Computed values

| Compound | Symmetry | System | Functional | Remark | Result | measured |
|---|---|---|---|---|---|---|
| trigonal Cs2PdC2 | P-3m1 | - | GGA-PBEsol | - | atomic volume 28.3 Å³ per atom | volume = 29.02 Å³/atom (diffraction) |
| Al3InP4 | P-43m | +1% biaxial strain in the (001) plane | GGA-PBEsol | - | harmonic average of the effective mass of holes over crystal directions 0.354 m_e; strain energy Es 1.497 meV per atom; mean biaxial stress (tension positive) 1.114 GPa | - |
| HfSSe | - | two-dimensional (2D) nanosheet | GGA-PBE | - | ionization potential (IP) 5.81 eV | - |
| triclinic ordered Si0.5Ge0.5O2 | P1 | P1 site ordering, fraction of unlike pairs = 62% | GGA-PBEsol | doubtful | E − E(P21 ordering) -12.93 meV per atom | - |